{"formula": "Sc2GaAlO6", "sg": "R3", "xc": "HSE03", "theoretical max. energy gap near EF [eV]": 5.992, "theoretical energy of the lowest unoccupied state relative to the highest occupied state [eV]": 5.992}
{"formula": "defect chalcopyrite zinc gallium telluride", "sg": "I-4", "expt.": "band gap = 1.35 eV (defect chalcopyrite, 298 K)", "xc": "PBE0@PBE", "theoretical max. energy gap near EF [eV]": 2.473, "theoretical energy of the lowest unoccupied state relative to the highest occupied state [eV]": 2.473}
{"formula": "CsTlClI", "sg": "P4mm", "xc": "hybrid DFT (HSE06)", "theoretical max. energy gap near EF [eV]": 3.253, "theoretical energy of the lowest unoccupied state relative to the highest occupied state [eV]": 3.253}
{"formula": "ordered Si0.5Ge0.5", "sg": "R-3m", "expt.": "Si0.5Ge0.5 (alloy, amorphous): optical gap = 1.45 eV (film, hydrogenated a-Si,Ge:H, about 50 at.% Ge, glow discharge, Tauc plot)", "xc": "HSE06@PBE", "theoretical max. energy gap near EF [eV]": 0.964, "theoretical energy of the lowest unoccupied state relative to the highest occupied state [eV]": 0.964}
{"formula": "AgAlTe2 (silver aluminum telluride)", "sg": "I-42d", "expt.": "band gap = 2.35 eV (chalcopyrite)", "xc": "DFT-LDA", "theoretical max. energy gap near EF [eV]": 1.099, "theoretical energy of the lowest unoccupied state relative to the highest occupied state [eV]": 1.099}
{"formula": "ordered Cd0.5Hg0.5Te", "sg": "Cm", "case": "neutral missing Te atom (site 6 of 6), 36-atom supercell", "xc": "r²SCANh", "theoretical max. energy gap near EF [eV]": 1.231, "theoretical energy of the lowest unoccupied state relative to the highest occupied state [eV]": 1.231}
{"formula": "TlAlF4 (thallium tetrafluoroaluminate)", "sg": "I4/mcm", "xc": "DFT-LDA", "theoretical max. energy gap near EF [eV]": 4.010, "theoretical energy of the lowest unoccupied state relative to the highest occupied state [eV]": 4.010}
{"formula": "SiC (silicon carbide)", "sg": "P3m1", "case": "neutral interstitial H atom, 40-atom supercell", "expt.": "undoped SiC (6H, P63mc): band gap = 3.0 eV (UV-Vis-NIR transmission)", "xc": "DFT (r2SCAN)", "theoretical max. energy gap near EF [eV]": 1.843, "theoretical energy of the lowest unoccupied state relative to the highest occupied state [eV]": 0.000}
{"formula": "GeSi2O6", "sg": "C2", "case": "In atom occupying a Si lattice site, 1 of 8 replaced", "xc": "DFT (r2SCAN)", "theoretical max. energy gap near EF [eV]": 4.391, "theoretical energy of the lowest unoccupied state relative to the highest occupied state [eV]": 0.046}
{"formula": "In2GaAlP4", "sg": "R3m", "case": "neutral missing P atom (next to 1 Ga and 3 In), 32-atom supercell", "expt.": "undoped Al0.25Ga0.25In0.5P (alloy, F-43m): band gap = 2.25 eV (disordered alloy, at direct-indirect crossover composition)", "xc": "DFT-LDA", "theoretical max. energy gap near EF [eV]": 0.245, "theoretical energy of the lowest unoccupied state relative to the highest occupied state [eV]": 0.000}
{"formula": "Na6S2O8FCl", "sg": "Fm-3m", "case": "neutral interstitial Na, 36-atom supercell", "xc": "DFT (PBEsol)", "theoretical max. energy gap near EF [eV]": 4.537, "theoretical energy of the lowest unoccupied state relative to the highest occupied state [eV]": 0.000}
{"formula": "Mg2ZnO3", "sg": "C2/m", "xc": "HSE06@PBE", "theoretical max. energy gap near EF [eV]": 4.651, "theoretical energy of the lowest unoccupied state relative to the highest occupied state [eV]": 4.651}
{"formula": "ordered Si0.5Ge2.5N4", "sg": "Pm", "case": "B atom occupying a Ge lattice site (site 3 of 5), 1 of 10 replaced", "xc": "DFT (PBEsol)", "remark": "doubtful: the moment doesn't fit the electron count, so bands are partly filled on this k-mesh", "theoretical max. energy gap near EF [eV]": 2.660, "theoretical energy of the lowest unoccupied state relative to the highest occupied state [eV]": 0.000}
{"formula": "MgCrO4 (magnesium chromate)", "sg": "Cmcm", "case": "Nb atom occupying a Cr lattice site, x_Nb = 25%", "xc": "DFT (PBEsol)", "theoretical max. energy gap near EF [eV]": 2.243, "theoretical energy of the lowest unoccupied state relative to the highest occupied state [eV]": 0.000}
{"formula": "scheelite strontium tungstate", "sg": "I41/a", "xc": "r²SCAN+rVV10", "theoretical max. energy gap near EF [eV]": 4.958, "theoretical energy of the lowest unoccupied state relative to the highest occupied state [eV]": 4.958}
{"formula": "SnGe3Si2N8", "sg": "R3m", "case": "Al substituting for Si (6-fold site), 1 in 4", "xc": "PBEsol+D3(BJ)", "remark": "doubtful: the run may have ended in a false, metastable or unconverged electronic or spin state", "theoretical max. energy gap near EF [eV]": 1.959}
{"formula": "Sr2NiTeO6", "sg": "I4/m", "case": "La substituting for Sr, 1 in 10", "expt.": "Sr2NiTeO6 (C2/m): optical gap = 3.71 eV (from a Tauc plot for direct transitions, at 298 K, by diffuse reflectance, on a powder)", "xc": "hybrid DFT (HSE06)", "remark": "not the ground state; doubtful: the moment doesn't fit the electron count, so bands are partly filled on this k-mesh", "theoretical max. energy gap near EF [eV]": 3.380, "theoretical energy of the lowest unoccupied state relative to the highest occupied state [eV]": 0.000, "net μ_spin per cell [μ_B]": 9.25, "maximum site-projected spin moment [μ_B]": 1.677}
{"formula": "2H-WSe2", "sg": "P63/mmc", "case": "Br substituting for Se, under +1% of biaxial strain in the (0001) plane, 6.25% Br", "expt.": "WSe2 (P63/mmc): band gap = 1.2 eV (n-type)", "xc": "r²SCAN+rVV10", "theoretical max. energy gap near EF [eV]": 0.673, "theoretical energy of the lowest unoccupied state relative to the highest occupied state [eV]": 0.000}
{"formula": "rh-indium oxide", "case": "Ge atom occupying an In lattice site, x_Ge = 12.5%", "expt.": "undoped In2O3 (corundum type, R-3c): band gap = 3.0 eV (approximate)", "xc": "DFT (r2SCAN)", "theoretical max. energy gap near EF [eV]": 1.392, "theoretical energy of the lowest unoccupied state relative to the highest occupied state [eV]": 0.000}
{"formula": "spinel MgRh2O4", "sg": "Fd-3m", "xc": "B3LYP", "theoretical max. energy gap near EF [eV]": 3.440, "theoretical energy of the lowest unoccupied state relative to the highest occupied state [eV]": 3.440}
{"formula": "WMoS4", "case": "Bi substituting for Mo in a sheet, 16.7% Bi", "xc": "DFT-LDA", "theoretical max. energy gap near EF [eV]": 0.515, "theoretical energy of the lowest unoccupied state relative to the highest occupied state [eV]": 0.000}
{"formula": "W4S7Te", "sg": "P3m1", "xc": "PBE+D3(BJ)", "theoretical max. energy gap near EF [eV]": 0.354, "theoretical energy of the lowest unoccupied state relative to the highest occupied state [eV]": 0.354}
{"formula": "WSeTe", "sg": "P-6m2", "case": "at a (0001) biaxial strain of -0.5%", "xc": "rVV10", "theoretical max. energy gap near EF [eV]": 0.666, "theoretical energy of the lowest unoccupied state relative to the highest occupied state [eV]": 0.666}
{"formula": "O3-NaRhO2", "case": "Mg atom occupying a Na lattice site, 25% Mg doping, -3% biaxial strain in the (0001) plane", "expt.": "undoped NaRhO2 (R-3m): band gap = 1.8 eV (298 K, UV-vis diffuse reflectance)", "xc": "PW91", "theoretical max. energy gap near EF [eV]": 0.332, "theoretical energy of the lowest unoccupied state relative to the highest occupied state [eV]": 0.332}
{"formula": "ZnSiN2 (zinc silicon nitride)", "sg": "R3m", "case": "B atom occupying a Si lattice site, x_B = 25%", "xc": "DFT-LDA", "theoretical max. energy gap near EF [eV]": 1.363, "theoretical energy of the lowest unoccupied state relative to the highest occupied state [eV]": 0.000}
{"formula": "skippenite (Bi2Se2Te)", "sg": "R-3m", "case": "Sn substituting for Bi, 1 in 14", "expt.": "undoped Bi2Se2Te (alloy, R-3m): band gap = 0.25 eV (ARPES at 10-80 K)", "xc": "DFT (r2SCAN)", "theoretical max. energy gap near EF [eV]": 0.661, "theoretical energy of the lowest unoccupied state relative to the highest occupied state [eV]": 0.000}
{"formula": "Tl3AsSe3 (thallium arsenic selenide)", "sg": "R3m", "case": "neutral interstitial As, 28-atom supercell", "expt.": "undoped Tl3AsSe3 (R3m): band gap = 1.3 eV", "xc": "DFT-LDA", "theoretical max. energy gap near EF [eV]": 0.421, "theoretical energy of the lowest unoccupied state relative to the highest occupied state [eV]": 0.000}
{"formula": "orthorhombic barium orthosilicate", "sg": "Pnma", "case": "Pb atom occupying a Ba lattice site (20-fold site), 1 of 8 replaced", "xc": "PBEsol+D3", "theoretical max. energy gap near EF [eV]": 3.930, "theoretical energy of the lowest unoccupied state relative to the highest occupied state [eV]": 3.930}
{"formula": "InGaAl2N4", "sg": "Cm", "case": "C substituting for N (site 1 of 8), 1 in 16", "xc": "r²SCAN+D4", "theoretical max. energy gap near EF [eV]": 1.352, "theoretical energy of the lowest unoccupied state relative to the highest occupied state [eV]": 0.268}
{"formula": "Bi3SbTe6", "sg": "Cm", "case": "Pb atom occupying a Bi lattice site (site 1 of 3), 1 of 9 replaced", "xc": "vdW-DF2", "theoretical max. energy gap near EF [eV]": 0.235, "theoretical energy of the lowest unoccupied state relative to the highest occupied state [eV]": 0.000}
{"formula": "InAs (indium arsenide)", "sg": "P3m1", "expt.": "InAs (sphalerite, F-43m): band gap = 0.36 eV (at Γ)", "xc": "hybrid DFT (HSE06)", "theoretical max. energy gap near EF [eV]": 0.604, "theoretical energy of the lowest unoccupied state relative to the highest occupied state [eV]": 0.604}
{"formula": "Pb3S2Se", "sg": "P-3m1", "xc": "DFT (PBE)", "theoretical max. energy gap near EF [eV]": 0.260, "theoretical energy of the lowest unoccupied state relative to the highest occupied state [eV]": 0.260}